First-principles data

We ran GGA-PBEsol on NaI (space group Fm-3m) (+1.6% biaxial strain in the (110) plane) and found that its crystal density is 3.738 g/cm^3, its average nearest-neighbor distance is 3.203 angstrom, its d_min(Na–first shell) is 3.203 angstrom, its longest Na bond length in the first coordination shell is 3.247 angstrom and its strain perpendicular to the (110) plane is -1.216 %. In the lab, unstrained NaI (Fm-3m) shows a density of 3.67 g/cm³ (nominal density).
We ran GGA-PBE on GaN5Sc4 (space group R3m) and found that its crystal density is 3.779 g/cm^3, its average nearest-neighbor distance is 2.068 angstrom, its a-axis lattice constant is 3.409 angstrom, its c lattice constant is 41.85 angstrom and its ⟨d⟩ from the Sc site to its 4 NNs is 2.102 angstrom.
We ran GGA-PBEsol on orthorhombic GeTe and found that its crystal density is 6.280 g/cm^3, its unit cell dimension b is 4.091 angstrom and its c lattice constant is 7.100 angstrom. In the lab, GeTe (rhombohedral, low-temperature, R3m) shows a density of 6.2 g/cm³ (experimental density).
We ran GGA-PBE on Fe2MgO4 (space group Cmcm) and found that its crystal density is 4.802 g/cm^3, its average nearest-neighbor distance is 2.003 angstrom, its a-axis lattice constant is 2.900 angstrom, its unit cell dimension b is 9.694 angstrom and its ⟨d⟩ from the Fe site to its 6 NNs is 2.042 angstrom. Measurements on Fe2MgO4 (magnesioferrite, Fd-3m) find a density of 4.48 g/cm³.
When AlBi2O6Sc (space group C2/m) is calculated with GGA-PBEsol, the crystal density is 7.839 g/cm^3, the average nearest-neighbor distance is 1.986 angstrom, the a-axis lattice constant is 5.865 angstrom, the unit cell dimension b is 5.500 angstrom, the c lattice constant is 7.697 angstrom and the lattice angle β of the conventional cell is 91.19 °.
When Co4MgNiO8 (space group F-43m) is calculated with GGA-PBEsol, the crystal density is 5.745 g/cm^3, the average nearest-neighbor distance is 1.903 angstrom, the a-axis lattice constant is 8.023 angstrom and the ⟨d⟩ from the Co site to its 6 NNs is 1.900 angstrom.
When O4PbSi (space group C222_1) is calculated with GGA-PBE, the crystal density is 4.475 g/cm^3, the average nearest-neighbor distance is 1.789 angstrom, the a-axis lattice constant is 10.90 angstrom, the unit cell dimension b is 10.94 angstrom, the c lattice constant is 7.456 angstrom and the ⟨d⟩ from the Pb site to its 4 NNs is 2.093 angstrom.
When rhombohedral O3PbZr (space group R3m) is calculated with GGA-PBE, the crystal density is 7.691 g/cm^3, the average nearest-neighbor distance is 2.115 angstrom, the a-axis lattice constant is 5.921 angstrom, the c lattice constant is 7.389 angstrom and the shortest Pb–X distance (X any atom) is 2.433 angstrom. In the lab, O3PbZr (Pbam) shows a density of 8.3 g/cm³.
We ran GGA-PBEsol on CoAgAl2 (space group P4/mmm) (spins alternating (100) planes) and found that its crystal density is 6.711 g/cm^3 and its average nearest-neighbor distance is 2.544 angstrom.
When As2Ga4NP (space group P-42m) (Imm2 order with 100% unlike pairs) is calculated with GGA-PBEsol, the crystal density is 5.241 g/cm^3, the average nearest-neighbor distance is 2.184 angstrom, the a-axis lattice constant is 5.305 angstrom and the c lattice constant is 5.333 angstrom.
When zinc blende GaP (space group F-43m) is calculated with r²SCAN, the crystal density is 4.135 g/cm^3, the average nearest-neighbor distance is 2.359 angstrom, the a-axis lattice constant is 5.448 angstrom and the ⟨d⟩ from the P site to its 4 NNs is 2.359 angstrom. Experiment gives it a density of 4130 kg/m³ (cubic -43m) and a = 5.45 Å (zinc blende).
When K2Nb2O3Se3 (space group R3m) is calculated with GGA-PBE, the crystal density is 4.745 g/cm^3, the average nearest-neighbor distance is 2.427 angstrom, the a-axis lattice constant is 6.242 angstrom, the c lattice constant is 17.08 angstrom and the mean distance between the K site and its first-shell neighbors is 3.145 angstrom.